Simulation summary

Task: estimate the PBE+U result for uvarovite (Ca3Cr2Si3O12).
Answer: m_spin(Cr) 2.48 μ_B

Q: What does PBEsol give for rock-salt strontium selenide (space group Fm-3m) (remark: without LO-TO splitting)?
A: The maximum zone-center phonon frequency (no LO-TO splitting) is 136 cm⁻¹.
Experimentally, SrSe (Fm-3m) has a zone-centre TO phonon of 141 cm⁻¹.

Task: estimate the SCAN result for PrPt (space group Pnma).
Answer: lattice parameter a 7.437 Å, b lattice parameter 4.552 Å and unit-cell parameter c 5.703 Å

Q: What does HSE06, corrected for spin-orbit coupling give for wolframite-type iron tungstate?
A: The ΔHf is -2.00 eV atom⁻¹.
Experiment gives it a formation enthalpy of -1155 kJ/mol, or -1.9951 eV/atom (298 K).

Q: What does SCAN give for HfAu2 (space group I4/mmm)?
A: The volume per atom is 17.8 Å³ per atom.

Q: What does revPBE+D3 give for tungsten oxytetrachloride (space group I4) (remark: D3 may have made this false)?
A: The lattice parameter a is 8.398 Å and the unit-cell parameter c is 3.944 Å.
In the lab, it shows a = 8.48, c = 3.99 Å.

Q: What does CAM-B3LYP give for CsTmZnTe3 (space group Cmcm) (on the r2SCAN+rVV10 structure) (remark: 4f levels left out)?
A: The computed smallest valence-to-conduction band separation at the same k-point is 4.63 eV.

Q: What does HSE06+D3 give for lanthanum calcium oxyborate (space group Cm)?
A: The volume per atom is 12.6 Å³ per atom.
Measurements on it find a volume of 13.01 Å³/atom (diffraction).

Q: What does LAK give for Na2ZnGe2S6 (space group Cc)?
A: The volume per atom is 23.7 Å³ per atom.
Experiment gives it a volume of 22.68 Å³/atom (293 K, diffraction).

Task: estimate the PBE result for AlH3 (space group R-3c).
Answer: computed band gap Eg 2.13 eV
Measurements on it find an optical gap of 3.72 eV (powder, UV-vis diffuse reflectance absorption edge).

Q: What does PET-OMATPES (a learned potential that was trained on r2SCAN), at its own relaxed structure and not DFT's give for Zr5Sn3 (space group P63/mcm)?
A: The volume per atom is 22.8 Å³ per atom.

Task: estimate the SCAN result for hexagonal hafnium diboride.
Answer: G (polycrystalline average) 251 GPa, E (polycrystalline average) 572 GPa, orientation-averaged Poisson's ratio 0.140, elastic stiffness c11 626 GPa, elastic stiffness c12 71.5 GPa and elastic stiffness c13 134 GPa
In the lab, it shows a shear modulus of 223 GPa (ceramic), a Young's modulus of 480 GPa (hexagonal) and a Poisson's ratio of 0.12 (AlB2 type).

Task: estimate the PBEsol result for C15 HfCo2 (space group Fd-3m).
Answer: net magnetic moment μ 0.11 Bohr magnetons per atom

Q: What does PBE give for Pd2Ga (space group Pnma)?
A: The ΔHf is -0.63 eV atom⁻¹.
Experiment gives it a formation enthalpy of -193.2 kJ/mol (powder, direct synthesis calorimetry).

Task: estimate the r2SCAN+U with independent particles and HSE06's gap, at long wavelengths result for CoGa2O4 (space group Imma) (on the r2SCAN+U structure).
Answer: refractive index (RI) 1.95 and birefringence 0.0201
Measurements on CoGa2O4 (spinel, Fd-3m) find a refractive index of 1.98 (single crystal, at 800 nm, ellipsometry).

Q: What does PBE0 give for CsCl-type TlI (space group Pm-3m)?
A: The computed band gap Eg is 3.04 eV.
As measured, TlI (Cmcm) has a band gap of 2.8 eV.

Task: estimate the PBE result for rock-salt PbTe (space group Fm-3m).
Answer: G (polycrystalline average) 24.0 GPa, E (polycrystalline average) 59.7 GPa, orientation-averaged Poisson's ratio 0.242, elastic stiffness c11 104 GPa, elastic stiffness c12 5.6 GPa and elastic stiffness c13 5.6 GPa
Measurements on it find a shear modulus of 22.6 GPa, a Young's modulus of 54.1 GPa (300 K, from measured sound speeds, ultrasonic pulse-echo), a Poisson's ratio of 0.28 (rock salt, ultrasonic sound velocity), a C11 of 107.2 GPa (altaite, 298 K) and a C12 of 7.7 GPa (single crystal, 298 K, adiabatic).

Task: estimate the AM05 result for blue gold (AuIn2).
Answer: volume per atom 23.3 Å³ per atom
Experiment gives it a volume of 22.91 Å³/atom (diffraction).

Q: What does r2SCAN+rVV10 give for Th2Se5 (space group Pbcn)?
A: The volume per atom is 24.4 Å³ per atom.
Measurements on it find a volume of 24.07 Å³/atom (diffraction).

Task: estimate the HSE06+D3 result for wurtzite GaN (space group P63mc).
Answer: highest vibrational frequency at Γ including longitudinal-transverse optical splitting 772 cm⁻¹
As measured, it has a zone-centre LO phonon of 741 cm⁻¹ (E1, Raman).

Task: estimate the r2SCAN+D4 result for 2H-SnS2 (space group P-3m1).
Answer: ΔHf -0.51 eV atom⁻¹
In experiments on SnS2 (P-3m1), the formation enthalpy is -40 kcal/mol, or -0.578 eV/atom (298 K).

Task: estimate the HSE06 result for perovskite calcium stannate.
Answer: bulk modulus B 167 GPa
As measured, it has a bulk modulus of 163 GPa (GdFeO3-type perovskite, isothermal, from high-pressure compression).

Q: What does r2SCAN+D3 give for rock-salt SrTe (space group Fm-3m)?
A: The lattice parameter a is 6.662 Å.
In the lab, SrTe (Fm-3m) shows a = 6.659 Å (rock-salt (B1)).

Q: What does vdW-DF3-opt2 give for hcp Dy (space group P63/mmc)?
A: The elastic stiffness c33 is 89.8 GPa, the elastic stiffness c44 is 24.3 GPa and the elastic stiffness c66 is 26.0 GPa.
As measured, it has a C33 of 78.6 GPa (hexagonal, single crystal, 298 K), a C44 of 24.3 GPa (hcp, single crystal, 298 K) and a C66 of 26.4 GPa (hexagonal, single crystal, 4.2 K).

Task: estimate the PBE+D3 result for GdB6 (space group Pm-3m).
Answer: G (polycrystalline average) 101 GPa, E (polycrystalline average) 255 GPa, orientation-averaged Poisson's ratio 0.258, elastic stiffness c11 484 GPa, elastic stiffness c12 21.2 GPa and elastic stiffness c13 21.2 GPa
Experimentally, it has a Young's modulus of 209 GPa (polycrystal, 96.7% dense), a C11 of 467 GPa (single crystal, 200 K, ultrasonic) and a C12 of 51 GPa (single crystal, 200 K, ultrasonic).

Q: What does optB86b-vdW give for AlB2-type scandium diboride (space group P6/mmm)?
A: The elastic stiffness c33 is 379 GPa, the elastic stiffness c44 is 188 GPa and the elastic stiffness c66 is 225 GPa.

Task: estimate the HSEsol result for cristobalite-like boron phosphate.
Answer: ΔHf -2.51 eV atom⁻¹

Q: What does LAK give for CaFeSi2O6 (space group C2/c)?
A: The lattice parameter a is 9.891 Å, the b lattice parameter is 9.037 Å, the unit-cell parameter c is 5.251 Å and the lattice angle β is 104.23 degrees.
In the lab, it shows a = 9.843, b = 9.007, c = 5.24 Å (1.4 K, powder neutron diffraction, on the paper's own axes).

Q: What does r2SCANh give for hcp gadolinium?
A: The G (polycrystalline average) is 28.2 GPa, the E (polycrystalline average) is 68.1 GPa, the orientation-averaged Poisson's ratio is 0.210, the elastic stiffness c11 is 80.8 GPa, the elastic stiffness c12 is 25.7 GPa and the elastic stiffness c13 is 13.4 GPa.
As measured, Gd (P63/mmc) has a shear modulus of 21.8 GPa (α, 298 K), a Young's modulus of 54.8 GPa (hexagonal), a Poisson's ratio of 0.259 (α, 298 K), a C11 of 66.67 GPa (hexagonal, single crystal, 298 K), a C12 of 25.6 GPa (hexagonal, single crystal, 298 K) and a C13 of 20.72 GPa (quoted from Palmer).

Q: What does PBE give for cyanospinel potassium zinc cyanide?
A: The computed band gap Eg is 6.07 eV.

Q: What does RPBE give for δ-cesium lead triiodide?
A: The ΔHf is -1.06 eV atom⁻¹.
Experiment gives it a formation enthalpy of -538.9 kJ/mol (solution calorimetry in DMSO).

Q: What does r2SCAN+rVV10 give for Th7Rh3 (space group P6_3mc)?
A: The ΔHf is -0.59 eV atom⁻¹.
As measured, it has a formation enthalpy of -757.3 kJ/mol, or -0.7849 eV/atom (hexagonal, 298 K).